DFT results

| Formula | Symmetry | experiment | Method | Volume [Å3/atom] |
|---|---|---|---|---|
| AgCrP2Se6 | C2 | - | r2SCAN+rVV10 | 23 |
| B3 ZnO | - | ZnO (P63mc): volume = 11.80 Å³/atom (diffraction) | r²SCAN | 12 |
| TcAlGe | I4/mmm, No. 139 | - | r²SCAN | 16 |
| Hf2CoCuSn2 | P-4m2 | - | r²SCAN | 19 |
| orthorhombic SmCrO$_{3}$ | - | SmCrO3 (Pm-3m): volume = 11.50 Å³/atom (diffraction) | r2SCAN+U | 11 |
| TaNi$_{5}$ | C2/m, No. 12 | - | r2SCAN+rVV10 | 11 |
| Ho$_{2}$Rh$_{3}$In | P$\bar{3}$m1, No. 164 | - | r²SCAN | 18 |
| CaPd$_{4}$Al$_{8}$ | I4/mmm, No. 139 | - | r2SCAN+rVV10 | 16 |
| Zn4Al | R-3m | - | r²SCAN | 15 |
| Cu$_{6}$ZnGe | P4/mmm, No. 123 | - | r2SCAN+rVV10 | 12 |
| Ca$_{7}$Mg(O$_{2}$)$_{8}$ | P1, No. 1 | - | PBEsol | 12 |
| Sm2C2Te | C2/c | - | HSE06 | 21 |